{"formula": "GeBi4Te7", "sg": "P-3m1", "xc": "DFT-PBEsol", "calculated largest energy gap near the Fermi level [eV]": 0.507, "calculated electronic gap between occupied and empty levels [eV]": 0.507, "lab value": "band gap 0.21 eV (powder, temperature dependence of resistivity in the intrinsic region)"}